Simulation summary

ordered Ga$_{0.875}$Al$_{0.125}$P (F$\bar{4}$3m, no. 216) was studied in DFT-HSE06, where its theoretical band gap equals 2.27 eV.

Within r2SCAN+rVV10, Rb2CuTaSe4 (Fddd) is found to have a mean atomic volume of 30.3 Å³/atom. Experiment gives it a volume of 31.01 Å³/atom (diffraction).

Within r2SCAN+rVV10, the (010) surface of SrPt$_{2}$As$_{2}$ (P2$_{1}$/c, no. 14) is found to have a γ$_{surf}$ of 0.91 J m⁻².

Within HSE06+D3, CuZn2GaTe4 (I-42m) is found to have an E$_{f}$ of -0.43 eV/atom.

Tl$_{2}$BaSe$_{2}$ (R$\bar{3}$m, no. 166) was studied in r2SCAN+rVV10, where its mean atomic volume equals 33.3 Å³/atom.

Within DFT-r2SCAN, the (11-20) surface of ErPd3Zn2 (P-3m1) is found to have a γ$_{surf}$ of 1.22 J m⁻².

Within r2SCAN+rVV10, the (110) surface of ordered CuIn$_{0.5}$Al$_{0.5}$Se$_{2}$ (I$\bar{4}$, no. 82) is found to have a γ$_{surf}$ of 0.69 J m⁻².

Zn7PdIn16O32 (P-43m) was studied in r2SCANh, where its density equals 6.79 g/cm^3 and its ΔE vs. competing phases equals 66 meV/atom.

The (010) surface of Y$_{2}$AuGe (Amm2, no. 38) was studied in the study of adsorption in HSE06 (starting from r2SCAN's structures), where its E$_{ad}$ of O using HSE06 equals -3.087 eV.

Within DFT-r2SCAN, double perovskite La$_{2}$MnTiO$_{6}$ is found to have a largest site-resolved magnetic moment of 4.09 μ_B, a net magnetization of 0.00 T and an energy change from FM to the most stable non-FM ordering of -9 meV per magnetic atom.

Ti$_{6}$Rh$_{7}$Ga$_{16}$ (Fm$\bar{3}$m, no. 225) was studied in DFT-r2SCAN, where its mean atomic volume equals 15.2 Å³/atom.

MgBe$_{4}$Te$_{5}$ (P3m1, no. 156) was studied in r2SCAN+rVV10, where its ε$_{static}$ (point-charge screening) equals 8.2.

Within DFT-r2SCAN, Tb2Ir2Be (C2/c) (remark: 4f moments left out) is found to have a net magnetic moment μ of 0.00 μB/atom.

The (211) surface of ErPt (Pnma) was studied in DFT-r2SCAN, where its work function Φ equals 3.43 eV.

ScS$_{2}$ (C2/m, no. 12) was studied in DFT-r2SCAN, where its elongation of the crystal's equilibrium form equals 1.3, its flatness of the equilibrium crystal habit equals 1.2, its Wulff area fraction of the main facet family equals 52 %, its ⟨γ⟩_Wulff equals 0.473 J m⁻², its formation energy of a 5 nm nanoparticle equals -1.677 eV/atom and its equilibrium morphology sphericity equals 0.83.

Within the study of a defect (r2SCAN, against HSE06's band edges), hydrogen in an interstitial position (H$_{i}$) in B1 CdO is found to have a defect formation energy (DFE) with E$_{F}$ at the center of the band gap, under defect-favoring growth conditions of -0.17 eV.

B2 CoBe was studied in DFT-r2SCAN, where its B$_{0}$ equals 208 GPa.

Within DFT-HSE06, Cd$_{2}$SiO$_{4}$ (R$\bar{3}$, no. 148) is found to have a theoretical band gap of 3.40 eV.

Zr6CoIn2 (P-62m) was studied in DFT-r2SCAN, where its E$_{f}$ equals -0.30 eV/atom.

Within DFT-r2SCAN, La$_{16}$RuO$_{16}$Se$_{3}$S$_{8}$ (Cm, no. 8) is found to have a B$_{0}$ of 67 GPa.

Within r2SCAN+rVV10, Ag$_{2}$MgGeS$_{4}$ (I$\bar{4}$, no. 82) is found to have a shear elastic modulus of 15 GPa and a tensile modulus of 41 GPa.

Within DFT-r2SCAN, Zr$_{3}$Mn$_{8}$Al (P3m1, no. 156) is found to have an elongation of the crystal's equilibrium form of 1.06, a flatness of the equilibrium crystal habit of 1, a Wulff area fraction of the main facet family of 38 %, a ⟨γ⟩_Wulff of 1.81 J m⁻², a formation energy of a 5 nm nanoparticle of 0.067 eV/atom and an equilibrium morphology sphericity of 0.96.

The (116) surface of Ca$_{2}$Pt$_{7}$AlAs$_{3}$ (I$\bar{4}$m2, no. 119) was studied in RPBE (remark: on (116), next to As, Ca and Pt), where its activation barrier E$_{a}$ for O$_{2}$(ads) dissociation calculated with the RPBE functional equals 0.473 eV.

Within DFT-r2SCAN, Pb$_{15}$TiO$_{17}$ (Pmm2, no. 25) is found to have an E$_{f}$ of -1.44 eV/atom.